First-principles data

Mg8CoNiO10 (P1) by PBE+U → unit-cell parameter a 3.305 Å, unit cell dimension b 3.319 Å, c lattice constant 25.48 Å
tin iron germanide (SnFeGe) (Ima2, #46), (001)-layered antiferromagnetic order by DFT-PBE → unit-cell parameter a 5.137 Å, unit cell dimension b 6.277 Å, c lattice constant 6.251 Å, mass density 8.145 g/cm^3, nearest-neighbor distance averaged over all atoms 2.630 Å
W2Mo2Se3Te5 (P3m1), -0.8% biaxial strain in the (0001) plane by rev-vdW-DF2 → unit-cell parameter a 3.420 Å, c lattice constant 27.46 Å, mass density 8.563 g/cm^3, nearest-neighbor distance averaged over all atoms 2.654 Å, minimum first-shell coordination distance d_min of W 2.719 Å, maximum distance from W to its first-shell neighbors 2.720 Å
tantalum chromium molybdenum carbide (TaCrMoC3) (P3m1, #156), biaxially strained by -2% in the (0001) plane by DFT-PBE → unit-cell parameter a 3.031 Å, c lattice constant 7.482 Å, mass density 10.18 g/cm^3, nearest-neighbor distance averaged over all atoms 2.130 Å, minimum first-shell coordination distance d_min of Mo 2.171 Å, maximum distance from Mo to its first-shell neighbors 2.176 Å
hafnium zirconium nitride (Hf3Zr5N8) (P-6m2, #187), -0.75% uniaxial strain parallel to [0001] by DFT-r2SCAN → unit-cell parameter a 3.171 Å, c lattice constant 21.68 Å, mass density 9.707 g/cm^3, nearest-neighbor distance averaged over all atoms 2.271 Å, minimum first-shell coordination distance d_min of Hf 2.259 Å, maximum distance from Hf to its first-shell neighbors 2.262 Å
hafnium tungsten titanium oxide (HfW2TiO8) (P2/m, #10), biaxially strained by +1.2% in the (001) plane by DFT-r2SCAN → unit-cell parameter a 4.867 Å, unit cell dimension b 2.991 Å, c lattice constant 9.476 Å, mass density 8.695 g/cm^3, nearest-neighbor distance averaged over all atoms 1.993 Å, minimum first-shell coordination distance d_min of W 1.917 Å
CaCNSb (R3m, #160) by DFT-PBEsol → unit-cell parameter a 4.227 Å, c lattice constant 17.50 Å, mass density 3.456 g/cm^3, nearest-neighbor distance averaged over all atoms 1.742 Å, minimum first-shell coordination distance d_min of Ca 2.546 Å, maximum distance from Ca to its first-shell neighbors 2.546 Å
Si5C4Ge (P3m1, #156) by rev-vdW-DF2 → unit-cell parameter a 3.056 Å, c lattice constant 15.56 Å, mass density 3.447 g/cm^3, nearest-neighbor distance averaged over all atoms 1.944 Å
Cs2Ge2Br3I3 (Pmmm, #47) by DFT-PBE → unit-cell parameter a 5.613 Å, unit cell dimension b 5.869 Å, c lattice constant 12.03 Å, mass density 4.322 g/cm^3, nearest-neighbor distance averaged over all atoms 3.110 Å, minimum first-shell coordination distance d_min of Br 2.807 Å
cobalt vanadium oxide (CoVO4) (Cmmm, #65) by DFT-PBEsol → unit-cell parameter a 6.161 Å, unit cell dimension b 6.237 Å, c lattice constant 2.805 Å, mass density 5.358 g/cm^3, nearest-neighbor distance averaged over all atoms 1.860 Å, minimum first-shell coordination distance d_min of V 1.876 Å
TaSbO5 (I4mm), at 1.5 GPa by DFT-PBE → unit-cell parameter a 5.314 Å, c lattice constant 9.209 Å, mass density 4.888 g/cm^3, nearest-neighbor distance averaged over all atoms 1.901 Å, minimum first-shell coordination distance d_min of O 1.860 Å, maximum distance from O to its first-shell neighbors 1.930 Å
PtAl2 (I4/mmm) by DFT-PBE → unit-cell parameter a 3.410 Å, c lattice constant 7.908 Å, mass density 8.993 g/cm^3, nearest-neighbor distance averaged over all atoms 2.601 Å, minimum first-shell coordination distance d_min of Pt 2.671 Å, maximum distance from Pt to its first-shell neighbors 2.731 Å; vs observed: PtAl2 (Fm-3m): density 7.963 g/cm³ (X-ray)
MnFeNi6 (P4/mmm) by DFT-PBE → unit-cell parameter a 3.559 Å, c lattice constant 7.115 Å, mass density 8.531 g/cm^3, nearest-neighbor distance averaged over all atoms 2.500 Å, minimum first-shell coordination distance d_min of Ni 2.494 Å, maximum distance from Ni to its first-shell neighbors 2.538 Å
GeSi5 (P3m1) by DFT-PBE → unit-cell parameter a 3.896 Å, c lattice constant 9.542 Å, mass density 2.821 g/cm^3, nearest-neighbor distance averaged over all atoms 2.374 Å
hcp copper by DFT-PBEsol → unit-cell parameter a 2.523 Å, c lattice constant 4.121 Å, mass density 9.286 g/cm^3, nearest-neighbor distance averaged over all atoms 2.523 Å, minimum first-shell coordination distance d_min of Cu 2.523 Å, maximum distance from Cu to its first-shell neighbors 2.524 Å; vs observed: Cu (fcc, Fm-3m): density 8.92 g/cm³ (298 K)
cesium potassium manganese fluoride (CsKMn2F8) (P4/n, #85) by PBE+U → unit-cell parameter a 7.989 Å, c lattice constant 6.153 Å
TlBiI4 (Cmmm) by DFT-PBEsol → unit-cell parameter a 10.95 Å, unit cell dimension b 11.16 Å, c lattice constant 4.521 Å, mass density 5.537 g/cm^3, nearest-neighbor distance averaged over all atoms 3.107 Å
B1 magnesium sulfide by DFT-PBEsol → unit-cell parameter a 5.178 Å, mass density 2.696 g/cm^3, nearest-neighbor distance averaged over all atoms 2.589 Å, minimum first-shell coordination distance d_min of Mg 2.589 Å, maximum distance from Mg to its first-shell neighbors 2.589 Å; vs observed: a = 5.2 Å (298 K, X-ray powder diffraction), density 2.68 g/cm³ (cubic, theoretical density)
magnesium zinc oxide (MgZnO2) (R-3m, #166), biaxially strained by -0.5% in the (0001) plane by DFT (LDA) → unit-cell parameter a 2.959 Å, c lattice constant 14.49 Å, mass density 5.517 g/cm^3, nearest-neighbor distance averaged over all atoms 2.082 Å, minimum first-shell coordination distance d_min of Zn 2.112 Å, maximum distance from Zn to its first-shell neighbors 2.112 Å
intermetallic TaNb (P2_1/m, #11) by DFT-PBEsol → unit-cell parameter a 2.837 Å, unit cell dimension b 4.621 Å, c lattice constant 5.453 Å, mass density 12.92 g/cm^3, nearest-neighbor distance averaged over all atoms 2.818 Å, interaxial angle β in the conventional cell 100.1 °
Y3Ru (Pnma), -3% biaxial strain in the (001) plane by DFT-PBEsol → unit-cell parameter a 7.012 Å, unit cell dimension b 8.798 Å, c lattice constant 6.438 Å, mass density 6.151 g/cm^3, nearest-neighbor distance averaged over all atoms 2.709 Å, minimum first-shell coordination distance d_min of Y 2.650 Å; vs observed: Y3Ru (Pnma): a = 7.325, b = 9.256, c = 6.337 Å (single crystal, single-crystal X-ray diffraction, on the paper's own axes)
tantalum molybdenum sulfide (TaMoS4) (P-6m2, #187), biaxially strained by -1.2% in the (0001) plane by PBE+D3(BJ) → unit-cell parameter a 3.189 Å, c lattice constant 12.03 Å, mass density 6.350 g/cm^3, nearest-neighbor distance averaged over all atoms 2.425 Å, minimum first-shell coordination distance d_min of Ta 2.444 Å, maximum distance from Ta to its first-shell neighbors 2.444 Å
ZrN (P63/mmc) by DFT-PBE → unit-cell parameter a 3.194 Å, c lattice constant 5.495 Å, mass density 7.199 g/cm^3, nearest-neighbor distance averaged over all atoms 2.299 Å, minimum first-shell coordination distance d_min of Zr 2.299 Å, maximum distance from Zr to its first-shell neighbors 2.299 Å; vs observed: ZrN (cubic, Fm-3m): density 7.35 g/cm³ (theoretical density)
Y2ZnO4 (R3m), -4.5% biaxial strain in the (11-20) plane by DFT-PBE → unit-cell parameter a 3.586 Å, c lattice constant 25.53 Å, mass density 5.146 g/cm^3, nearest-neighbor distance averaged over all atoms 2.088 Å, minimum first-shell coordination distance d_min of Y 2.129 Å, maximum distance from Y to its first-shell neighbors 2.479 Å